First-principles data

When HfAuCuZn (F-43m) is calculated with DFT (PBEsol), the cell volume per atom is 16 A^3/atom. When Hf2VC3 (I4/mmm, no. 139) is calculated with PET-OMAD-S (machine-learned potential), the cell volume per atom is 11 A^3/atom. We ran PET-OMat-S+D3(BJ) (machine-learned potential) on beta-NaBH4 (P42/nmc, no. 137) and found that its cell volume per atom is 9 A^3/atom. When ZnCdHgS3 (Cc, no. 9) is calculated with PET-OMat-S (machine-learned potential), the cell volume per atom is 24 A^3/atom. We ran HSE06 hybrid DFT on Co5PdHfGe4 (Amm2, no. 38) and found that its cell volume per atom is 13 A^3/atom. We ran HSE12s on Cs2TaBrCl3I2 (Fmm2, no. 42) and found that its cell volume per atom is 38 A^3/atom. We ran r2SCAN meta-GGA on CaMgAuIn (C2/m, no. 12) and found that its cell volume per atom is 24 A^3/atom. When Ti5Mo3 (Pmm2, no. 25) is calculated with r2SCAN meta-GGA, the cell volume per atom is 16 A^3/atom. When Tl2CSe2S (Cc) is calculated with DFT (PBEsol), the cell volume per atom is 25 A^3/atom. When BaCa2RuFe2O9 (P3m1) is calculated with r2SCAN meta-GGA, the cell volume per atom is 12 A^3/atom. We ran DFT (PBEsol) on SrCa3Ge2 (Pmc21, no. 26) and found that its cell volume per atom is 28 A^3/atom. We ran r2SCAN meta-GGA on Sn2TeSe (P4/mmm) and found that its cell volume per atom is 30 A^3/atom. When Ta2Mo4B3C (Amm2, no. 38) is calculated with PET-MAD-S 1.6 (machine-learned potential), the cell volume per atom is 12 A^3/atom. We ran r2SCAN meta-GGA on TaV5C6 (C2/m, no. 12) and found that its cell volume per atom is 9 A^3/atom. We ran r2SCAN meta-GGA on Mn5BeTe6 (Cm) (remark: not the ground state) and found that its cell volume per atom is 31 A^3/atom. When Y4SeS3 (Cmmm, no. 65) is calculated with r2SCAN meta-GGA, the cell volume per atom is 22 A^3/atom. When B2 PtAl (Pm-3m, no. 221) is calculated with SCAN, the cell volume per atom is 14 A^3/atom. When PtNi4CuAl4 (Amm2, no. 38) is calculated with PET-OMat-S (machine-learned potential), the cell volume per atom is 12 A^3/atom. When Pd2Cd (P-1) is calculated with r2SCAN+D3(BJ), the cell volume per atom is 16 A^3/atom. When Al3As2Sb (Pmn21, no. 31) is calculated with HSE06 hybrid DFT, the cell volume per atom is 25 A^3/atom. We ran PBEsol+D3(BJ) on Cd4Te3Se (Cm, no. 8) and found that its cell volume per atom is 32 A^3/atom. As measured, LaCoO3 (Pm-3m) has a volume of 11.15 Å³/atom (diffraction). When LaCoO3 (R-3c) is calculated with r2SCAN meta-GGA, the cell volume per atom is 11 A^3/atom. When Fe2Co2Al7 (C2/m, no. 12) is calculated with PET-OMat-S (machine-learned potential), the cell volume per atom is 13 A^3/atom. We ran N12 on Fr3Ag3Sb2 (R-3m, no. 166) and found that its cell volume per atom is 38 A^3/atom. When Ti7Ni3 (P63mc) is calculated with r2SCAN+rVV10, the cell volume per atom is 15 A^3/atom. When Ti2FePtN (Cmmm, no. 65) is calculated with DFT (PBEsol) (remark: doubtful: it relaxed to a cell whose proportions differ from the given one's by over 8%), the cell volume per atom is 12 A^3/atom. We ran PET-OMat-S (machine-learned potential) on NbMoCuAl3 (P63mc, no. 186) and found that its cell volume per atom is 15 A^3/atom. When LaAgZn2 (Pnma, no. 62) is calculated with r2SCAN meta-GGA, the cell volume per atom is 21 A^3/atom. When Y2Ge3 (C2/m) is calculated with DFT (PBEsol), the cell volume per atom is 21 A^3/atom. We ran DFT (PBEsol) on NaGaSe2 (I-42d, no. 122) and found that its cell volume per atom is 26 A^3/atom. When SrOsO3 (C2/m, no. 12) is calculated with DFT (PBEsol), the cell volume per atom is 15 A^3/atom. When Cr2Ga2Se5S (Cm, no. 8) is calculated with r2SCAN+rVV10, the cell volume per atom is 22 A^3/atom.